Calculated properties

Compound & Symmetry & Method & Remark & Result & experimental value \\
\hline
SrTa2O6 & Pnma & GW (G₀W₀@r²SCAN) & - & calculated minimum direct band gap 5.30 eV; spectral weight of the quasiparticle peak at the VBM 0.76; Z$_{CBM}$ 0.81; calculated band-gap energy (incl. SOC) 5.27 eV; calculated smallest same-k valence-to-conduction gap with SOC 5.27 eV & band gap = 4.4 eV (orthorhombic) \\
rhombohedral Y$_{3}$PdO$_{6}$ & R$\bar{3}$, rhombohedral & hybrid DFT (HSE06) & - & calculated minimum direct band gap 2.45 eV & - \\
rhombohedral Tb$_{6}$PuO$_{12}$ & R$\bar{3}$, rhombohedral & hybrid DFT (HSE06) & 4f levels left out & calculated minimum direct band gap 2.72 eV & - \\
C8H3BrO4Zn & P21/c & hybrid DFT (HSE06) & - & calculated minimum direct band gap 4.26 eV; calculated band-gap energy (incl. SOC) 4.20 eV & - \\
rubidium thorium fluoride Rb2ThF7 & C2/c, monoclinic & DFT (r2SCAN) & - & calculated minimum direct band gap 1.40 eV; calculated band-gap energy (incl. SOC) 1.28 eV & - \\
monoclinic C$_{10}$H$_{16}$Ga$_{2}$ & P2$_{1}$/c, monoclinic & hybrid DFT (HSE06) & - & calculated minimum direct band gap 4.50 eV; calculated band-gap energy (incl. SOC) 4.43 eV & - \\
LaYSb2O8 & I-4 & DFT (r2SCAN) & - & calculated minimum direct band gap 3.36 eV; calculated band-gap energy (incl. SOC) 3.31 eV & - \\
Ag$_{8}$SiSe$_{6}$ argyrodite & Pmn2$_{1}$, orthorhombic & hybrid DFT (HSE06) & - & calculated minimum direct band gap 1.02 eV; calculated band-gap energy (incl. SOC) 0.93 eV & Ag8SiSe6 (β''): optical gap = 0.97 eV (295 K, absorption edge) \\
monoclinic barium gallate (BaGa$_{2}$O$_{4}$) & C2, monoclinic & hybrid DFT (HSE06) & - & calculated minimum direct band gap 4.77 eV; calculated band-gap energy (incl. SOC) 4.76 eV & - \\
monoclinic Rb$_{2}$KCoF$_{6}$ & C2/m, monoclinic & hybrid DFT (HSE06) & - & calculated minimum direct band gap 4.20 eV & - \\
tetragonal Tl$_{2}$PtI$_{4}$ & P4/mmm, tetragonal & hybrid DFT (HSE06) & - & calculated minimum direct band gap 1.95 eV; calculated band-gap energy (incl. SOC) 1.39 eV; calculated smallest same-k valence-to-conduction gap with SOC 1.79 eV & - \\
Cl$_{6}$H$_{2}$Mn & C2/c & hybrid DFT (HSE06) & - & calculated minimum direct band gap 1.86 eV & - \\
KCeGaS4 & P21/m & r²SCAN+rVV10 & - & calculated minimum direct band gap 0.48 eV & - \\
Ca3HoSb3 & Cc & hybrid DFT (HSE06) & 4f levels left out & calculated minimum direct band gap 1.27 eV; calculated band-gap energy (incl. SOC) 0.79 eV; calculated smallest same-k valence-to-conduction gap with SOC 1.07 eV & - \\
rhombohedral Cs$_{4}$CaCl$_{6}$ & R$\bar{3}$c, rhombohedral & hybrid DFT (HSE06) & - & calculated minimum direct band gap 6.36 eV; calculated band-gap energy (incl. SOC) 6.31 eV & - \\
γ-NH4Br & P4/nmm & hybrid DFT (HSE06) & - & calculated minimum direct band gap 5.59 eV; calculated band-gap energy (incl. SOC) 5.49 eV & - \\
rhombohedral CaCr$_{6}$S$_{8}$ & R$\bar{3}$, rhombohedral & hybrid DFT (HSE06) & - & calculated minimum direct band gap 0.70 eV & - \\
perovskite strontium niobium oxynitride & - & hybrid DFT (HSE06) & - & calculated minimum direct band gap 1.50 eV; calculated band-gap energy (incl. SOC) 1.42 eV & band gap = 1.8 eV (perovskite, powder, UV-vis diffuse reflectance spectroscopy) \\
monoclinic Tl$_{3}$HSe$_{2}$O$_{8}$ & C2/m, monoclinic & DFT (r2SCAN) & - & calculated minimum direct band gap 4.19 eV; calculated band-gap energy (incl. SOC) 3.97 eV & - \\
NiNb3(PO4)6 & P1 & hybrid DFT (HSE06) & - & calculated minimum direct band gap 2.06 eV & - \\
monoclinic C$_{11}$H$_{14}$O$_{4}$ & P2$_{1}$, monoclinic & hybrid DFT (HSE06) & - & calculated minimum direct band gap 5.40 eV; calculated band-gap energy (incl. SOC) 5.36 eV & - \\
monoclinic C$_{4}$O$_{2}$SCl$_{4}$ & C2/c, monoclinic & hybrid DFT (HSE06) & - & calculated minimum direct band gap 3.11 eV; calculated band-gap energy (incl. SOC) 3.04 eV & - \\
triclinic Li$_{2}$InVF$_{6}$ & P1, triclinic & hybrid DFT (HSE06) & - & calculated minimum direct band gap 3.34 eV & - \\
CsO2 & C2/m & hybrid DFT (HSE06) & - & calculated minimum direct band gap 2.49 eV & - \\
Na$_{4}$Ga$_{3}$Ge$_{3}$O$_{12}$Br sodalite & - & DFT (r2SCAN) & - & calculated minimum direct band gap 4.08 eV & - \\
orthorhombic CaRh$_{2}$O$_{4}$ & Pnma, orthorhombic & hybrid DFT (HSE06) & - & calculated minimum direct band gap 2.77 eV; calculated band-gap energy (incl. SOC) 2.76 eV & - \\
hexagonal BaNdZn$_{3}$GaO$_{7}$ & P6$_{3}$mc, hexagonal & hybrid DFT (HSE06) & 4f levels left out & calculated minimum direct band gap 3.92 eV & - \\
uzonite (tetraarsenic pentasulfide) & - & hybrid DFT (HSE06) & - & calculated minimum direct band gap 2.80 eV; calculated band-gap energy (incl. SOC) 2.52 eV & - \\
potassium europium iridium hydride KEuIrH6 & F-43m, cubic & DFT (r2SCAN) & - & calculated minimum direct band gap 0.40 eV; calculated band-gap energy (incl. SOC) 0.14 eV & - \\
trigonal SrTiTeO$_{6}$ & P$\bar{3}$1c, trigonal & DFT (r2SCAN) & - & calculated minimum direct band gap 3.28 eV; calculated band-gap energy (incl. SOC) 3.16 eV & - \\
orthorhombic ordered Cd$_{0.5}$Zn$_{0.5}$S & Pmc2$_{1}$, orthorhombic & hybrid DFT (HSE06) & - & calculated minimum direct band gap 2.62 eV; calculated band-gap energy (incl. SOC) 2.61 eV & - \\
orthorhombic CsRb$_{2}$AlAs$_{2}$ & Ibam, orthorhombic & hybrid DFT (HSE06) & - & calculated minimum direct band gap 1.01 eV; calculated band-gap energy (incl. SOC) 1.01 eV & - \\